| crystal | space group | experimental value | method | volume per atom [Å³/atom] |
|---|---|---|---|---|
| 21R-SiC | R3m | SiC (P3m1): volume = 10.33 Å³/atom (diffraction) | r2SCAN meta-GGA | 11 |